{"compound": "Nb2Cr3N5", "space_group": "P-6m2", "method": "vdW-DF3-opt1", "theoretical band gap Eg [eV]": 0.00}
{"compound": "Hg3SnZnTe5", "space_group": "R3m", "method": "PET-OMat-S (machine-learned potential)", "volume [Å³ per atom]": 28.9}
{"compound": "ordered Hf0.5Ti0.5Pt5", "space_group": "C2/m", "method": "SevenNet-l3i5 (machine-learned potential)", "remark": "without LO-TO splitting", "highest phonon wavenumber at q = 0 (without LO–TO splitting) [cm^-1]": 190}
{"compound": "Ti3Hf3C4", "space_group": "P3m1", "system": "on the lattice of Ti3V3C4", "method": "DFT-r2SCAN", "mean density of states in a window of roughly ±0.2 eV centred on EF [states/eV per atom]": 0.256}
{"compound": "chalcopyrite CuInS2", "space_group": "I-42d", "method": "HSE03", "volume [Å³ per atom]": 21.6, "experiment": "volume = 21.20 Å³/atom (diffraction)"}
{"compound": "NbW3S3Se5", "space_group": "P3m1", "method": "vdW-DF2", "mean density of states in a window of roughly ±0.4 eV centred on EF [states/eV per atom]": 0.233}
{"compound": "MgMnH6", "space_group": "P312", "method": "TASK", "remark": "not the ground state", "me* [m_0]": 0.56}
{"compound": "Cu3TaS3Te", "space_group": "R3m", "system": "uniaxially strained by +1% along [1-100]", "method": "MACE-MPA-0 (machine-learned potential)", "ΔE vs. the undeformed cell [meV atom⁻¹]": 0.361, "σ (uniaxial, tension positive) [GPa]": 0.506}
{"compound": "Zn5NiSe8", "space_group": "F-43m", "method": "DFT-PBEsol", "heat of formation [eV atom⁻¹]": -0.25}
{"compound": "CsLiHgTe2", "space_group": "I-4m2", "method": "LC-ωPBE", "volume [Å³ per atom]": 32.9}
{"compound": "Sc2SeTe2", "space_group": "R-3m", "system": "+0.8% equibiaxial strain in (0001)", "method": "rVV10", "volume [Å³ per atom]": 28.4}
{"compound": "Mn3Sn", "space_group": "Fm-3m", "system": "-4.5% uniaxial strain along [001]", "method": "WC", "remark": "not the ground state; doubtful", "theoretical band gap Eg [eV]": 0.00, "experiment": "unstrained Mn3Sn (P63/mmc): band gap = 0 eV (a metal, no gap)"}
{"compound": "HfIrCuIn", "space_group": "F-43m", "method": "WC", "theoretical band gap Eg [eV]": 0.00}
{"compound": "Pb2CdS3", "space_group": "Immm", "method": "DFT (LDA)", "remark": "without LO-TO splitting", "highest phonon wavenumber at q = 0 (without LO–TO splitting) [cm^-1]": 236}
{"compound": "Sr3N2", "space_group": "C2/m", "method": "DFT-PBEsol", "volume [Å³ per atom]": 20.7}
{"compound": "potassium cobalt trifluoride (KCoF3)", "space_group": "P4/mmm", "system": "+1.5% strain along [001], no Poisson relaxation", "method": "DFT-r2SCAN", "mean nearest-neighbor separation [Å]": 2.186, "shortest K–X distance (X in the first shell) [Å]": 2.842, "maximum first-shell bond length around potassium [Å]": 2.879}
{"compound": "Ta2MoSe4Te2", "space_group": "P3m1", "method": "DFT-HSE06", "theoretical band gap Eg [eV]": 0.00}
{"compound": "CrPd3", "space_group": "I4/mmm", "system": "under 2.5 GPa", "method": "TM", "mean density of states in a window of roughly ±0.2 eV centred on EF [states/eV per atom]": 1.214, "spin polarization near EF [%]": 50.85, "highest spin magnetic moment among all atomic sites [μ_B]": 2.958}
{"compound": "CsAgC2", "space_group": "P4_2/mmc", "method": "DFT-PBEsol", "bulk modulus K [GPa]": 25}
{"compound": "Sb2S7", "space_group": "P-1", "method": "DFT (LDA)", "remark": "doubtful: it includes the strain energy of another functional's geometry", "heat of formation [eV atom⁻¹]": -0.13}
{"compound": "ordered Ge0.5Sn0.5S0.25Te0.625Se0.125", "space_group": "P2/m", "method": "DFT-r2SCAN", "lattice parameter a [Å]": 7.305, "lattice constant b [Å]": 4.225, "length of lattice vector c [Å]": 14.09, "mass per unit volume [g/cm3]": 5.992, "mean nearest-neighbor separation [Å]": 2.929, "angle β between the conventional lattice vectors a and c [deg]": 99.83}
{"compound": "NiCu5", "space_group": "R32", "method": "DFT-HSE06", "volume [Å³ per atom]": 11.7}
{"compound": "In2GaBNP3", "space_group": "P1", "system": "+2% equibiaxial strain in (010)", "method": "DFT-PBEsol", "volume [Å³ per atom]": 17.8}
{"compound": "Co2Pt4AuCu", "space_group": "P4mm", "method": "DFT-r2SCAN", "heat of formation [eV atom⁻¹]": -0.11}